formula	symmetry	case	method	average volume per atom [Å³/atom]	experiment
HfGeO4	I-4m2	-	DFT (PBE)	12.7	HfGeO4 (I41/a): volume 10.34 Å³/atom (diffraction)
octalithium plumbate (Li8PbO6)	R-3	-1% biaxial strain in the (11-20) plane	DFT (PBEsol)	9.1	unstrained Li8PbO6 (R-3): volume 9.24 Å³/atom (diffraction)
Pr2CN2O2	P-3m1	+1.5% uniaxial strain along [11-20]	DFT (PBEsol)	15.2	-
TiGeO4	Pmmm	-1% uniaxial strain along [100]	DFT (PBE)	10.2	-
ordered Cd0.5Zn0.5S	P-4m2	-4.5% uniaxial strain along [100]	MACE-MPA-0 (machine-learned potential)	22.6	-
Ti3Ta2Nb3C4	P3m1	+2.4% biaxial strain in the (0001) plane	DFT (PBEsol)	13.8	-
Cu2ZnSnSSe3	Cm	+3% biaxial strain in the (001) plane	DFT (PBEsol)	22.3	-
Pb2SnTiO6	P4/mmm	at 2 GPa	PET-OMAD-S (machine-learned potential)	12.6	-
Cu6SeS5	P3m1	at 1.5 GPa	DFT (PBE)	17.4	-
Ba2SrCr6O15	C2	-	PBE+U	12.6	-
Cd3Hg4S4Se3	R3m	-	DFT (PBEsol)	26.7	-
TiWCP	P-6m2	-	optB86b-vdW	12.4	-
GaBP2	R3m	-1% biaxial strain in the (0001) plane	DFT (PBE)	15.8	-
ordered YSc0.5In0.5N2	R3m	at 4 GPa	MACE-MPA-0 (machine-learned potential)	13.2	-
cubic aluminium nitride	F-43m	-	PET-MAD-S 1.6+D3(BJ) (machine-learned potential)	10.3	AlN (P63mc): volume 10.43 Å³/atom (diffraction)
HfSnO4	P-3m1	at 2 GPa	SevenNet-0 (machine-learned potential)	29.4	-